Compound	Space group	Theory	Volume [Å³ per atom]	measured
rhombohedral Bi<sub>2</sub>Se<sub>3</sub>	#166	GFN1-xTB (tight binding)	25.7	volume 28.38 Å³/atom (diffraction)
YPdAs	#187	LDA	19.1	-
InGa<sub>3</sub>P<sub>4</sub>	#38	r2SCAN	22.8	-
Hg2Zn2Se3Te	Cm	r2SCAN	27.4	-
TiNbVW	F-43m	r2SCAN	15.9	-
Ni<sub>3</sub>PdZn<sub>8</sub>	#221	MACE-MPA-0 (machine-learned potential)	16.1	-
ReRhCoSi	F-43m	HSE06	13.4	-
Hf<sub>2</sub>ZrLiN	#123	PBEsol	17.1	-